Calculated properties

1. orthorhombic Li2SiS3 in Cmc21, #36: phonons at Γ and the response to a field (r2SCAN+rVV10) static permittivity, as AMSET was given it 6.6, polar phonon's effective energy 59 meV
2. tetragonal AgLaOS in P4/nmm, #129: DFT-r2SCAN volume 18.8 Å³ per atom [lab value: volume 18.74 Å³/atom (diffraction)]
3. monoclinic In2Sr4O7 in P21/c, #14: DFT-r2SCAN shear modulus 29 GPa, Young's modulus 76 GPa
4. Hg2SnSiP4 in I-4: DFT-HSE06 computed band gap 1.18 eV
5. hexagonal GaSr3N3 in P63/m, #176: DFT-HSE06 computed band gap 1.42 eV
6. Al2MgO4 spinel in Fd-3m, #227: r2SCAN+U share of the heat-carrying phonons' scattering that is by four-phonon collisions at 300 K by the Boltzmann equation in r2SCAN+U 2.5 %
7. Mo2CoBe3 in P63/mmc: DFT-r2SCAN largest atomic moment 1.34 μB, magnetisation 0.00 T, size of the spin polarisation at Fermi level 0.00 %, lead of parallel spins over the best other order -97 meV per magnetic atom
8. tetragonal ZnHgSi2As4 in I-4, #82: r2SCAN+rVV10 net magnetic moment 0.00 μB per atom